PBEsol gives IrRhP4 in Pc (remark: doubtful) a directionally averaged hole effective mass (harmonic mean) of 0.324 m_0.
r2SCAN+rVV10 gives cubic CrIr3 in Pm-3m an average volume per atom of 13.7 Å3/atom.
HSEsol+SOC predicts that the (11-20) surface plane of hexagonal CaSb in P63/mmc (14.2 Å film) (remark: doubtful) has a surface energy γ of 0.74 J m-2.
PBEsol predicts that the (110) surface plane of tetragonal Ag4Cu in I4/m (13.4 Å film) has a surface energy γ of 1.26 J m-2.
r2SCAN gives the (100) surface plane of tetragonal BaMgZnGa2 in I-4m2 (9.1 Å film) a surface energy γ of 0.85 J m-2.
PBEsol gives the (10-10) surface plane of hexagonal La3CoAl3Sn2 in P-62m (19.2 Å film) a surface energy γ of 0.94 J m-2.
HSE06 gives monoclinic Hg4SeSTe2 in C2 (remark: doubtful: it includes the strain energy of another functional's geometry) a formation energy referenced to the I-42d phases of Hg2SeTe and Hg2STe of 0.434 meV per atom.
HSE06 predicts that trigonal Ag2CrO2 in P-3m1 has an average DOS within approximately ±0.4 eV of the Fermi level of 0.203 states/eV per atom, a spin polarisation in the vicinity of the Fermi level of 73.79 % and a maximum local spin moment of 2.541 Bohr magnetons.
PBEsol+DMFT predicts that hexagonal Y3MnAl3Ge2 in P-62m has a maximum long-time d-shell magnetic moment in the paramagnetic phase of 2.154 Bohr magnetons and a maximum equal-time d-shell moment of 2.692 Bohr magnetons.
MACE-MPA-0 (machine-learned potential) gives the (110) surface plane of orthorhombic LaSO in Cmce (10.7 Å film) a surface energy γ of 0.88 J m-2.
PBEsol predicts that a neutral vacant selenium site (Va_Se) in rhombohedral Y8As4PSe3 in R-3m (32-atom cell, from the pure elements) has a formation energy of 4.29 eV.
r2SCAN predicts that zinc substituting for gold (Zn_Au) in tetragonal MnPd9Au2 in P4/mmm (1 in 4) has an average DOS within approximately ±0.4 eV of the Fermi level of 0.876 states/eV per atom, a spin polarisation in the vicinity of the Fermi level of -9.04 % and a maximum local spin moment of 4.279 Bohr magnetons.
PBEsol predicts that the (100) surface of InGaSSe in Pmn21 (3.9 Å film) has a calculated minimum direct band gap of 1.287 eV.
MACE-MPA-0+D3(BJ) (machine-learned potential) predicts that ZnSiO3 in R3m has an average volume per atom of 9.6 Å3/atom. As measured, ZnSiO3 (C2/c) has a volume of 11.05 Å³/atom (diffraction).
PBEsol+SOC gives a 2D sheet of trigonal TaFeTe2 in P3m1 (1 layer) a total magnetic moment per atom of 0.19 Bohr magnetons per atom.
vdW-DF3-opt1 gives the (110) surface plane of orthorhombic La4SbSe2S in Imma (15.2 Å film) (remark: doubtful) an average DOS within approximately ±0.2 eV of the Fermi level of 0.499 states/eV per atom.
r2SCAN+rVV10 gives monoclinic FeMnPtPd2Ni3 in Pm a total magnetic moment per atom of 1.28 Bohr magnetons per atom.
BLYP gives the (11-20) surface plane of hexagonal Au2SnBi in P-6m2 (8.9 Å film) an average DOS within approximately ±0.2 eV of the Fermi level of 0.471 states/eV per atom.
HSEsol gives orthorhombic K2TaNbO6 in Imm2 (remark: doubtful) a directionally averaged hole effective mass (harmonic mean) of 1.398 m_0.
vdW-DF-cx gives the (100) surface plane of orthorhombic AlAsO4 in Cmmm (9.0 Å film) a calculated VBM–CBM gap of 0.00 eV.
PET-OMat-S (machine-learned potential) gives the (010) surface of In3GaNAs3 in Cm (6.0 Å film) a surface energy γ of 0.45 J m-2.
r2SCAN gives a neutral vacant yttrium site (Va_Y) (next to 4 Pd and 4 Zn) in trigonal Y3Pd2Zn in P-3m1 (36-atom cell) a mean outward displacement of first-shell atoms from the defect site of 0.390 Å and a maximum host-atom displacement of 0.441 Å.
r2SCAN+D3(BJ)-ATM gives germanium substituting for nitrogen (Ge_N) in tetragonal Ga4NAs2Sb in I-42m (1 in 4) a substitutional energy of 1.29 eV.
r2SCAN predicts that cubic HfSi in Fm-3m has an average DOS within approximately ±0.4 eV of the Fermi level of 0.242 states/eV per atom.